DFT results

[r²SCAN] MgNi3Be2 (P4/mmm, no. 123): lowest plasma frequency of any direction = 5.91 eV, highest plasma frequency of any direction = 6.59 eV, root-mean-square Fermi velocity = 7.73 10⁵ m/s, resistivity times mean free path = 10.5 10⁻¹⁶ Ω m², resistivity times mean free path, along the best axis = 8.6 10⁻¹⁶ Ω m², resistivity times mean free path, along the worst axis = 11.8 10⁻¹⁶ Ω m²
[HSE] Ba2CaBr6 (P-62m, no. 189): calculated least direct gap = 4.51 eV
[r2SCAN, averaged at 300 K] Rb3VO4 (I-42m, no. 121): mean hole mass = 4.24 mₑ
[r2SCAN+rVV10] KLiSiF6 (P-31c, no. 163): formation energy = -3.42 eV/atom
[DFT-LDA] ThAsS (P4/nmm, no. 129): volume = 21.3 Å³/atom
[r²SCAN] RbTaO2(OH)2 (Pnma, no. 62): volume = 11.3 Å³/atom
[r²SCAN] Pd3CuH2 (R-3m): volume = 10.3 Å³/atom
[r2SCAN, from the optical spectrum] Ca2ThS3 (P4/nmm, no. 129): plasma energy of the free electrons = 3.21 eV
[GGA-PBEsol] PbBeGeO4 (I-4, no. 82): formation energy = -1.87 eV/atom
[GGA-PBEsol] Li2BeH4 (Pna21, no. 33): volume = 8.8 Å³/atom; vs measured: Li2BeH4 (P21/c): volume = 8.76 Å³/atom (293 K, diffraction)
[HSE] GaAlSe2 (R3m): calculated band gap = 1.85 eV
[G0W0 with spin-orbit coupling] Rb2SnAs2 (Ibam, no. 72): calculated band gap = 1.94 eV
[r²SCAN] α-Li3BN2: density = 1.78 g/cm³, energy above competing phases = -200 meV/atom, cohesive energy = 4.37 eV/atom; vs measured: Li3BN2 (α, tetragonal, P42212): density = 1.747 g/cm³ (calculated from X-ray cell)
[GGA-PBE] Li2RhAs (F-43m, no. 216): density = 6.00 g/cm³, energy above competing phases = 83 meV/atom, cohesive energy = 3.52 eV/atom, states at Fermi level = 0.51 per eV per atom
[r²SCAN] cryolite-type Na3ScF6: formation energy = -3.52 eV/atom
[r2SCAN+rVV10] Sb4Te2Se (R-3m, no. 166): formation energy = -0.13 eV/atom
[r2SCAN+D4] HfSeS2 (P21/m): density = 6.21 g/cm³, energy above competing phases = 24 meV/atom
[the Bethe-Salpeter equation (on r2SCAN's bands)] KSbF6 (P42/mcm, no. 132): total oscillator strength of the first bright exciton = 0.15 per nm³, height of the lowest singlet exciton above the lowest triplet = 363.5 meV, best-polarised oscillator strength of the first bright exciton = 0.4 per nm³, binding energy of the lowest singlet exciton by the Bethe-Salpeter equation = 3.267 eV, height of the first bright exciton above the lowest singlet = 493 meV
[HSE] CsTlCl4 (I41/a, no. 88): calculated band gap = 3.94 eV
[r2SCAN+rVV10] Sr3SnTe4 (Pm-3m, no. 221): formation energy = -1.58 eV/atom
[r²SCAN] CsAgHg3O4 (P-42m), species: H2O: energy given off on taking up H2O = 1.05 eV per molecule, mass that the first step takes up as H2O = 3.0 %
[r2SCAN+rVV10] GeIBr (F-43m, no. 216): density = 4.68 g/cm³, energy above competing phases = 18 meV/atom, cohesive energy = 2.75 eV/atom
[PBEsol, fully quasi-harmonic] Th2IrGe2 (C2/m): mean linear thermal expansion at 300 K in the full quasi-harmonic approximation by PBEsol = 9.1 10⁻⁶/K
[r²SCAN] ScNbOs2 (Fm-3m, no. 225), wavelength: 633, thickness: 10: chroma C* = 4, share of sunlight that a flat surface absorbs = 45 %, transmittance of daylight through a film 10 nm thick = 11 %, width of the hyperbolic range of photon energy = 0.00 eV, contrast of the reflectance between polarisations at 633 nm = 0 points